DFT results

Task: estimate the r²SCAN result for In4As3Sb (Cm).
Answer: heat of formation -0.33 eV per atom

Task: estimate the PBE+D3 result for As2SeTe2 (#12) (remark: doubtful: it includes the strain energy of another functional's geometry).
Answer: heat of formation -0.06 eV per atom

Task: estimate the PBE+D3(BJ) result for ordered W0.5Mo0.5PCl (#187).
Answer: heat of formation -0.05 eV per atom

Task: estimate the AM05 result for AlAs4Ga2Y (#6) (remark: doubtful: it includes the strain energy of another functional's geometry).
Answer: heat of formation -0.40 eV per atom

Task: estimate the PBE result for HfN3NbTi (#44) (remark: doubtful: it includes the strain energy of another functional's geometry).
Answer: heat of formation -1.60 eV per atom

Q: What does r²SCAN give for CoNbRu5Ta (#71)?
A: The heat of formation is -0.13 eV per atom.

Task: estimate the SevenNet-l3i5 (machine-learned potential) result for Nb3Ru4Ti (#65).
Answer: heat of formation -0.34 eV per atom

Task: estimate the PBE result for PtSe4Sn (#10) (remark: doubtful: it includes the strain energy of another functional's geometry).
Answer: heat of formation -0.35 eV per atom

Q: What does PBE give for ordered Mg0.5Zn0.5S0.5Se0.5 (#160) (remark: doubtful: it includes the strain energy of another functional's geometry)?
A: The heat of formation is -1.06 eV per atom.

Task: estimate the r²SCAN result for O7P2Si (#176).
Answer: heat of formation -2.56 eV per atom

Q: What does LDA give for SiZr5N6 (C2/m)?
A: The heat of formation is -2.05 eV per atom.

Task: estimate the PBEsol result for ordered AlP0.25Sb0.75 (#25).
Answer: heat of formation -0.19 eV per atom

Task: estimate the PBE+D3(BJ) result for CNa4SSr (#187) (remark: doubtful: it includes the strain energy of another functional's geometry).
Answer: heat of formation 0.02 eV per atom

Task: estimate the PBEsol result for Ru2MoSi6 (Immm) (remark: doubtful: it includes the strain energy of another functional's geometry).
Answer: heat of formation -0.44 eV per atom

Task: estimate the LDA result for ordered VS1.5Se0.5 (#164) (remark: doubtful: it includes the strain energy of another functional's geometry).
Answer: heat of formation -1.06 eV per atom

Task: estimate the PBEsol+D3(BJ) result for In3AlB2N6 (Cm) (remark: doubtful: it includes the strain energy of another functional's geometry).
Answer: heat of formation -0.17 eV per atom

Q: What does LDA give for Au2Br3Cs (#63) (remark: doubtful: it includes the strain energy of another functional's geometry)?
A: The heat of formation is -0.70 eV per atom.

Q: What does PBE+D3 give for AuInP2 (#115) (remark: doubtful: it includes the strain energy of another functional's geometry)?
A: The heat of formation is 0.04 eV per atom.

Q: What does SevenNet-0 (machine-learned potential) give for LaScO3 (P3m1)?
A: The heat of formation is -3.38 eV per atom.

Task: estimate the PBE+U result for LiCoO2 (Fd-3m).
Answer: heat of formation -1.78 eV per atom
Measurements on LiCoO2 (R-3m) find a formation enthalpy of -679.6 kJ/mol (powder, 300 K).

Q: What does PBEsol give for Fe3AlH (Pm-3m)?
A: The heat of formation is -0.21 eV per atom.

Q: What does r²SCAN give for LiNiP (#62) (remark: doubtful: it includes the strain energy of another functional's geometry)?
A: The heat of formation is -0.72 eV per atom.

Q: What does PBE give for C2ReSc (#194) (remark: doubtful: it includes the strain energy of another functional's geometry)?
A: The heat of formation is -0.41 eV per atom.

Task: estimate the PW91 result for rock-salt STi (remark: doubtful: it includes the strain energy of another functional's geometry).
Answer: heat of formation -1.25 eV per atom
Experimentally, STi (P63/mmc) has a formation enthalpy of -65 kcal/mol (298 K).